DFT-PBEsol run on marcasite-type RuP2, +3% uniaxial strain parallel to [100] (remark: without LO-TO splitting) finished: highest phonon wavenumber at q = 0 (without LO–TO splitting) = 499 1/cm
DFT-r2SCAN run on Cd4SSeTe2 (P3m1), -1.5% biaxial strain in the (0001) plane finished: strain perpendicular to the (0001) plane = 1.304 %
RPBE run on Hg2SnSe4 (I-4) finished: atomic volume = 32.8 Å³ per atom [measured: volume = 27.55 Å³/atom (diffraction)]
DFT-r2SCAN run on Sb (Pm-3m), at 8 GPa finished: mean magnitude of the group velocity on the Fermi surface = 17.21 10⁵ m/s
DFT-PBE run on tetragonal TeMoO6 (P4mm), using the WMoO6 cell parameters (remark: doubtful) finished: lowest optical phonon frequency at Γ (imaginary shown as negative) = -122.8 1/cm
revPBE run on tetragonal Ca2ZrSnO6 (P4/mmm) finished: atomic volume = 14.2 Å³ per atom
DFT-PBE run on hexagonal CsBa2AsCl2 (P-6m2), +0.75% uniaxial strain parallel to [11-20] finished: energy relative to the unstrained structure = 0.165 meV atom⁻¹, uniaxial stress σ (positive in tension) = 0.208 GPa
SevenNet-0 (machine-learned potential) run on TiO2-II (Pbcn) finished: atomic volume = 10.5 Å³ per atom [measured: TiO2 (P42/mnm): volume = 10.41 Å³/atom (diffraction)]
DFT-PBE run on Hf2Zr3N5 (I4/mmm) finished: ΔH_f = -1.76 eV per atom
r²SCAN+D3(BJ) run on orthorhombic BrF3 (Cmc21), +3% uniaxial strain parallel to [001] (remark: doubtful) finished: atomic volume = 15.1 Å³ per atom [measured: unstrained BrF3 (Cmc21): volume = 16.07 Å³/atom (diffraction)]
DFT-PBE run on rhombohedral MnHfO3 (R3c), (0001) biaxial strain, ε = +1.5% (remark: doubtful) finished: hole effective mass (harmonic mean over directions) = 3.697 m_0, energy relative to the unstrained structure = 4.731 meV atom⁻¹
DFT-PBEsol run on c-BAs finished: atomic volume = 13.7 Å³ per atom [measured: volume = 13.63 Å³/atom (diffraction)]
DFT-PBE run on rhombohedral Ru3Co2Ga5 (R-3m), (0001) biaxial strain, ε = -1.5% finished: strain perpendicular to the (0001) plane = 1.461 %
DFT-PBEsol run on tetragonal ordered CsPbCl1.5I1.5 (P-4m2), under an applied pressure of 1.5 GPa finished: calculated band gap = 1.68 eV
DFT-PBEsol run on cubic Y2O3 (Ia-3), at 12 GPa finished: calculated band gap = 4.38 eV [measured: Y2O3 (Ia-3) at ambient pressure: optical gap = 5.61 eV (polycrystal, Tauc analysis of the UV absorption edge)]
DFT-r2SCAN run on orthorhombic GaAlNAs (Pmm2) (remark: doubtful) finished: density of states within about 0.2 eV of the Fermi energy = 0.082 states/eV per atom
EAM (force field) run on tetragonal CoFeNi2 (P4mm), -2% uniaxial strain parallel to [001] finished: energy relative to the unstrained structure = 0.863 meV atom⁻¹, uniaxial stress σ (positive in tension) = -1.134 GPa
DFT-PBE run on SnGeSi (Imm2), +1% uniaxial strain along [100] finished: energy relative to the unstrained structure = 0.500 meV atom⁻¹, uniaxial stress σ (positive in tension) = 0.748 GPa
PET-OMAD-S+D3(BJ) (machine-learned potential) run on rhombohedral Ga3Al4As7 (R3m), R3m site ordering, fraction of unlike pairs = 43% finished: ΔH_f = -0.32 eV per atom
DFT-r2SCAN run on monoclinic ordered Ge0.125Si0.875 (C2/m), (010) biaxial strain, ε = -0.75% finished: lattice constant a = 25.13 Å, unit-cell parameter b = 3.880 Å, unit-cell parameter c = 6.645 Å, ρ_calc = 2.771 g/cm^3, mean distance to the closest neighbouring atom = 2.345 Å, minimum first-shell distance around Ge = 2.380 Å
SevenNet-0 (machine-learned potential) run on tetragonal ordered In0.5Ga0.5N (P-4m2) finished: bulk modulus = 140 GPa
DFT-PBEsol run on tetragonal BaAl2ZrO6 (P4/mmm) finished: effective mass of electrons = 0.59 m_0
DFT-PBEsol run on CuSnO2, nanosheet, +1.5% in-plane biaxial strain finished: E_vac − E_F = 5.31 eV
r²SCAN+D3(BJ)+SOC run on trigonal ordered W0.5Mo0.5S2 (P-3m1), +1% biaxial strain parallel to (0001), zero out-of-plane strain finished: calculated E_g^dir = 1.259 eV [measured: unstrained W0.5Mo0.5S2 (alloy, P63/mmc): smallest direct gap = 1.86 eV (300 K, A exciton transition energy, exciton binding not added)]